Calculated properties

When CuZn₄Te₄Br [No. 8] is calculated with HSE06, the computed min. direct gap is 2.19 eV.
When Ba₂AuInO₅ [No. 123] is calculated with HSE06, the computed min. direct gap is 1.93 eV.
We ran HSE06 on KTl₄F₅ [No. 87] and found that its computed min. direct gap is 4.14 eV.
In experiments on CaSnN2 (R-3m), the band gap is 2.3 eV (UV-vis diffuse reflectance). We ran HSE06 on CaSnN2 [P63/mmc] and found that its computed min. direct gap is 2.74 eV.